Simulation summary

Crystal  Symmetry  System  Functional  Remark  net magnetization [μB per atom]  experiment
W2MoVTe8  P3m1  -  HSEsol  -  0.08  -
Fe₄Ni₂PdPt  #65  at a pressure of 10 GPa  hybrid DFT (HSE06)  -  1.80  -
CMn₃N₂Ti₉  #164  -  DFT (PBEsol)  -  0.48  -
Co₂Ni₄PdPt  #47  -  DFT (LDA)  -  0.84  -
CrO₆RuTl  #163  -  DFT (PBEsol)  doubtful: the cell isn't fully relaxed  0.11  -
Co₂Fe₅Ni  #139  -  DFT (PBEsol)  -  2.16  -
Fe2B  I4/mcm  at 3 GPa  DFT (PBEsol)  -  1.06  Fe2B (CuAl2 type, I4/mcm) at ambient pressure: saturation moment per atom 1.27 μB
AlMn₃Te₆  #6  -  DFT (r2SCAN)  -  1.18  -
S₄Se₂V₃  #156  -  r2SCAN+D3(BJ)  -  0.33  -
Ge₂MnTe₄  #166  +1.5% biaxial strain in (0001), no Poisson relaxation  rev-vdW-DF2  -  0.45  -
CoNi₅Pt₄  #123  -  DFT (PBEsol)  -  0.63  -
CrLaSe₃  #148  -  DFT (r2SCAN)  -  0.00  -
Ni₂Pd  #12  in the CoNi₂ lattice  DFT (r2SCAN)  -  0.59  -
CoCr₈  #139  -  DFT (PBEsol)  -  0.25  -
FeMnNiPt₃  #99  -  WC  not the ground state  1.31  -
Ce₄IrS₂Se  #10  -  PBEsol+SOC  -  0.21  -
O₈ScTa₂V  #3  +3% biaxial strain in (001), no Poisson relaxation  hybrid DFT (HSE06)  -  0.17  -
CoTi₂  #139  uniaxial strain ∥ [110]: +1.2%  r2SCAN-L  -  0.14  -
B₂Co₃In₂  #65  -  DFT (PBEsol)  -  0.02  -
CaNiO₂  #123  at a pressure of 8 GPa  PBEsol+SOC  doubtful  0.10  -
BEuPd₃  #221  -  EV93  -  1.35  -
AgCo₃Cu₄  #10  -  mBEEF  -  0.68  -
Fe₄TiZn  #216  -  mBEEF  doubtful  1.06  -
CrB-type manganese monoboride  -  (010) in-plane biaxial strain of +0.8%  HISS  -  1.36  unstrained MnB (Cmcm): saturation moment per atom 0.77 μB (10 K, vibrating-sample magnetometry)
FeSi-type chromium monogermanide  -  at a pressure of 3 GPa  DFT (PBEsol)  -  0.33  -
Fe₃Ni₆PdPt₂  #25  -  DFT (PBEsol)  -  1.14  -
TiCoCuZn  F-43m  -  MS2  -  0.39  -
MnO  Cm  at 6 GPa  BLYP  -  0.00  -
Cr₃RuV₂  #166  -  MS0  -  0.24  -
CoPt₇  #225  -  DFT (LDA)  -  0.39  -
Co₂Na₃O₆Sb  #12  spin spiral with a rotation angle of 120°  DFT (PBEsol)  -  0.00  -
CoGeRhTi  #160  (0001) in-plane biaxial strain of -1.6%  hybrid DFT (HSE06)  -  0.00  -